{"formula": "phosphorus pentaselenide (P2Se5)", "sg": "#43", "xc": "optB88-vdW", "remark": "doubtful: the gap is so narrow that the bands may be inverted", "me* [m_e]": 0.78}
{"formula": "Sc5In3N8", "sg": "#156", "xc": "HSE06", "calculated VBM–CBM gap [eV]": 1.85}
{"formula": "Na5Cl3Br2", "sg": "Immm", "xc": "PBE+rVV10L+U", "directional harmonic mean hole mass ⟨1/mh*⟩⁻¹ [m_e]": 1.281}
{"formula": "MnCaSi", "sg": "#129", "case": "+0.75% strain applied along the [001] axis", "xc": "PBE", "cell volume per atom [Å^3/atom]": 20.1, "lab value": "unstrained MnCaSi (P4/nmm): volume 20.82 Å³/atom (diffraction)"}